First-principles data

formula  space group  case  functional  remark  result  experiment
ZrTi2Ni  Cmcm  -  DFT (r2SCAN)  -  energy of formation -0.2 eV per atom  -
ordered GaSb₀.₂₅P₀.₇₅  P4̄3m  -  hybrid DFT (HSE06)  -  calculated band gap 1.1 eV  -
Mg₂TiO₄ (dimagnesium titanate)  C2/m  -  DFT (r2SCAN)  -  density 3.29 g/cm³; energy above competing phases 129 meV/atom; cohesive energy 5.82 eV/atom  Mg2TiO4 (cubic, Fd-3m): density 3520 kg/m³
L21 Cu₂TiAl  -  -  revTPSS  -  density 6.33 g/cm³; states at Fermi level 0.42 per eV per atom  -
alpha-Mg3Bi2  P-3m1  -  DFT (r2SCAN)  -  shear modulus 17 GPa; Young's modulus 45 GPa  shear modulus 13.4 GPa (resonant ultrasound spectroscopy), Young's modulus 36 GPa (by resonant ultrasound spectroscopy)
Cr₃MnGa₂  P4mm  -  r2SCAN, for the best-conducting or the mean polarisation  above a zero of ε1 at 0.78 eV that is too damped to count  energy of the lowest plasmon for the best-conducting or the mean polarisation 15.91 eV  -
LiNiAsO₄  Imma  -  r2SCAN+U  -  free path beyond which half of the heat is carried at 300 K by the Boltzmann equation in r2SCAN+U 36.5 nm; share of the heat-carrying phonons' scattering that is by four-phonon collisions at 300 K by the Boltzmann equation in r2SCAN+U 4.5 %  -
Cd₂TeO₅  C2/c  -  PBE0, of the electrons alone, at long wavelengths  -  birefringence 0.033; refractive index 1.978  -
LiAsTeO6  P-31c  -  DFT (r2SCAN)  -  density 5.06 g/cm³; energy above competing phases -13 meV/atom; cohesive energy 4.01 eV/atom  -
Ca2Ge3O8  C2/m  -  DFT (r2SCAN)  -  density 4.68 g/cm³; energy above competing phases 18 meV/atom; cohesive energy 5.33 eV/atom  -
Ta₂Cr₂C₃  C2/m  (311̄)-oriented surface  DFT (r2SCAN)  -  surface energy 1.9 J/m²  -
SmPd₂Al₃  P6/mmm  -  anisotropic Eliashberg theory in r2SCAN  -  superconducting temperature by anisotropic Eliashberg theory in r2SCAN, with any correction for spin-orbit coupling 0.7 K  -
Hf₂TiO₆  Pbcn  (010)-oriented surface  r2SCAN+rVV10  -  ionization potential 7.7 eV  -
Ba₄CaMg₃  Pmmm  -  linear response in r2SCAN  -  electron-phonon coupling λ 0.41  -
Ca4CdS5  R3m  -  DFT (r2SCAN)  -  bulk modulus 44 GPa  -
NbSi  Pnma  -  DFT (r2SCAN)  -  net moment 0.0 μB per atom  -
RbAg₂AsS₄  I4̄2m  (001)-oriented surface  DFT (r2SCAN)  -  surface energy 0.2 J/m²  -
HfTaFe₄  P3̄m1  (011̄2)-oriented surface  r2SCAN+rVV10  -  work function 4.0 eV  -
Hf₂TaVN₂  P4mm  -  DFT (r2SCAN)  -  bulk modulus 243 GPa  -
wurtzite zinc monosulfide  -  -  hybrid DFT (HSE06)  -  lattice thermal conductivity along a at 300 K by the Boltzmann equation in HSE06 35.46 W/(m K); lattice thermal conductivity along b at 300 K by the Boltzmann equation in HSE06 35.46 W/(m K); lattice thermal conductivity along c at 300 K by the Boltzmann equation in HSE06 36.62 W/(m K); free path beyond which half of the heat is carried at 300 K by the Boltzmann equation in HSE06 368.6 nm; mean lattice thermal conductivity with one isotope of each element at 300 K by the Boltzmann equation in HSE06 39.14 W/(m K); share of the heat-carrying phonons' scattering that is by four-phonon collisions at 300 K by the Boltzmann equation in HSE06 19.7 %  ZnS (wurtzite, P63mc): thermal conductivity 27 W/(m K) (in the basal plane); ZnS (zincblende, F-43m): thermal conductivity 0.264 W/(cm K) (273 K)
chalcopyrite BeSiAs₂  I4̄2d  -  PBEsol, with HSE06's band energies  -  acoustic phonons' share of the holes' resistance, to the nearest 5% 25 %; momentum relaxation time of holes 150 fs; hole mobility along c, where the crystal is tetragonal, trigonal or hexagonal 630 cm²/(V s); hole mobility from full matrix elements, along the best axis 650 cm²/(V s); size of the Seebeck coefficient with 10¹⁸ holes per cm³, by that model 380 μV/K; holes' density-of-states mass on HSE06's bands 0.60 mₑ  -
Th₂Se₅  Pbcn  -  phonons at Γ and the response to a field (r2SCAN+rVV10)  -  static permittivity, as AMSET was given it 54.4; polar phonon's effective energy 21 meV  -
CuZn2AlS4  I-42m  -  DFT (r2SCAN)  -  density 3.83 g/cm³; energy above competing phases 1 meV/atom; cohesive energy 3.76 eV/atom  -
TiMo  Cmmm  -  DFT-PBEsol  -  bulk modulus 190 GPa  -
Sn3Te4  Pm-3m  -  r2SCAN+rVV10  -  volume 33 Å³ per atom  -
PtInGe  P4/nmm  -  DFT (r2SCAN)  -  net moment 0.0 μB per atom  -
CuZn2AlTe4  I-42m  -  r2SCAN+rVV10  -  density 5.50 g/cm³; energy above competing phases -1 meV/atom; cohesive energy 3.11 eV/atom  -
Ti₃GeO₈  C222  -  hybrid DFT (HSE06)  -  calculated least direct gap 3.97 eV  -
Fe2P2O7  P-1  -  r2SCAN+U  -  density 3.85 g/cm³; energy above competing phases -16 meV/atom  -
Nb₂S  C2/m  -  DFT (r2SCAN)  -  width of the hyperbolic range of photon energy 0.00 eV; chroma C* 3; lightness L* 78.1; redness a* 0.00; yellowness b* 3; least plasma energy over polarisations 2.45 eV  -
Tm2Ir9B6  P6/mmm  -  DFT (r2SCAN)  -  volume 14 Å³ per atom  -
fluorite-type cobalt disilicide  -  -  linear response in r2SCAN  -  electron-phonon coupling λ 0.39  -